Simulation summary

[DFT (PBEsol)] Ba2ScTaO6 [I4/m, no. 87], constrained to the Sr2ScTaO6 lattice (remark: without LO-TO splitting): highest zone-center phonon frequency = 884 cm⁻¹
[PET-OMat-S (machine-learned potential)] tungstic oxide (WO3) [P-42_1m, no. 113], -2.25% isotropic strain within the (100) plane (remark: doubtful; without LO-TO splitting): highest zone-center phonon frequency = 995 cm⁻¹
[DFT (PBEsol)] SrPdP [I4_1md, no. 109], ε_[100] = -1.5%, uniaxial (remark: without LO-TO splitting): highest zone-center phonon frequency = 315 cm⁻¹
[DFT (PBEsol)] NbHf2SiC4 [P3m1], on the lattice of NbTi2SiC4 (remark: without LO-TO splitting): highest zone-center phonon frequency = 819 cm⁻¹
[hybrid DFT (HSE06)] YScO4 [Cm, no. 8] (remark: without LO-TO splitting): highest zone-center phonon frequency = 1008 cm⁻¹
[DFT (PBEsol)] Ti2PtAu [P4/mmm, no. 123] (remark: without LO-TO splitting): highest zone-center phonon frequency = 285 cm⁻¹
[DFT (PBEsol)] CsI2 [C2/m, no. 12], (100) plane strained biaxially by +2%, remaining dimensions unchanged (remark: without LO-TO splitting): highest zone-center phonon frequency = 156 cm⁻¹
[DFT (PBEsol)] Ga2Al4P3Bi3 [P-4m2] (remark: without LO-TO splitting): highest zone-center phonon frequency = 385 cm⁻¹
[rVV10] BiInSe3 [R3m, no. 160] (remark: without LO-TO splitting): highest zone-center phonon frequency = 176 cm⁻¹
[PET-OMat-S (machine-learned potential)] WNb2CN2 [Amm2, no. 38] (remark: without LO-TO splitting): highest zone-center phonon frequency = 634 cm⁻¹
[PBEsol+SOC] CuIn2AsSe2 [I-4m2, no. 119] (remark: without LO-TO splitting): highest zone-center phonon frequency = 219 cm⁻¹
[DFT (r2SCAN)] MgCd4SeTe4 [R3m] (remark: without LO-TO splitting): highest zone-center phonon frequency = 268 cm⁻¹
[rVV10] Mo2CrS2Se4 [P3m1, no. 156] (remark: not the ground state; doubtful; without LO-TO splitting): highest zone-center phonon frequency = 428 cm⁻¹
[rVV10] sodium tin tribromide (NaSnBr3) [Cmc2_1, no. 36], +0.5% isotropic strain within the (010) plane (remark: without LO-TO splitting): highest zone-center phonon frequency = 179 cm⁻¹
[hybrid DFT (HSE06)] VMnIn [I4mm] (remark: without LO-TO splitting): highest zone-center phonon frequency = 383 cm⁻¹
[DFT (r2SCAN)] Rb2AuBr [R3m, no. 160] (remark: without LO-TO splitting): highest zone-center phonon frequency = 96 cm⁻¹
[PET-OMat-S (machine-learned potential)] Al3BP3Sb [Amm2, no. 38] (remark: without LO-TO splitting): highest zone-center phonon frequency = 592 cm⁻¹
[DFT (PBEsol)] K3ScCl6 [R-3, no. 148] (remark: without LO-TO splitting): highest zone-center phonon frequency = 286 cm⁻¹
[DFT (PBEsol)] Ge3SSeTe [Cm, no. 8] (remark: without LO-TO splitting): highest zone-center phonon frequency = 230 cm⁻¹
[PET-OMat-S+D3(BJ) (machine-learned potential)] ZrSiC2 [P3m1], at 10 GPa (remark: without LO-TO splitting): highest zone-center phonon frequency = 831 cm⁻¹
[hybrid DFT (HSE06)] TaCuAl [Imma, no. 74] (remark: without LO-TO splitting): highest zone-center phonon frequency = 502 cm⁻¹
[DFT (r2SCAN)] orthorhombic VIr, uniaxial [010] strain of +2.4%, laterally clamped (remark: without LO-TO splitting): highest zone-center phonon frequency = 336 cm⁻¹
[DFT (r2SCAN)] Ga5AlPBi5 [P3m1] (remark: without LO-TO splitting): highest zone-center phonon frequency = 326 cm⁻¹
[DFT (PBEsol)] LaScSi [I4/mmm, no. 139] (remark: without LO-TO splitting): highest zone-center phonon frequency = 264 cm⁻¹
[DFT (PBEsol)] CdSn4S5 [R-3m, no. 166] (remark: doubtful: differences from other cells or methods may come from unequal k-meshes, smearings or other settings; without LO-TO splitting): highest zone-center phonon frequency = 233 cm⁻¹
[DFT (r2SCAN)] beta-hafnium chloronitride (remark: without LO-TO splitting): highest zone-center phonon frequency = 627 cm⁻¹ [experiment: highest zone-centre phonon = 633 cm⁻¹ (Raman spectroscopy)]
[SevenNet-l3i5 (machine-learned potential)] Nb2TiSiC4 [P3m1, no. 156], ε_[11-20] = +1.6%, uniaxial (remark: without LO-TO splitting): highest zone-center phonon frequency = 775 cm⁻¹
[DFT (r2SCAN)] NbAl [P2_1/m, no. 11] (remark: without LO-TO splitting): highest zone-center phonon frequency = 349 cm⁻¹
[DFT (r2SCAN)] LiCd2AlO4 [I-42m, no. 121] (remark: without LO-TO splitting): highest zone-center phonon frequency = 691 cm⁻¹
[DFT (PBEsol)] Sn2Ge5C [Cmm2, no. 35], -0.8% isotropic strain within the (100) plane (remark: without LO-TO splitting): highest zone-center phonon frequency = 494 cm⁻¹
[hybrid DFT (HSE06)] Be3MgSeTe3 [R3m, no. 160], ε_[0001] = -0.8%, uniaxial (remark: without LO-TO splitting): highest zone-center phonon frequency = 548 cm⁻¹
[DFT-LDA] infinite-layer CaCuO2 (remark: without LO-TO splitting): highest zone-center phonon frequency = 632 cm⁻¹ [experiment: CaCuO2 (infinite-layer, P4/mmm): highest zone-centre phonon = 573 cm⁻¹ (film, 300 K, infrared reflectivity)]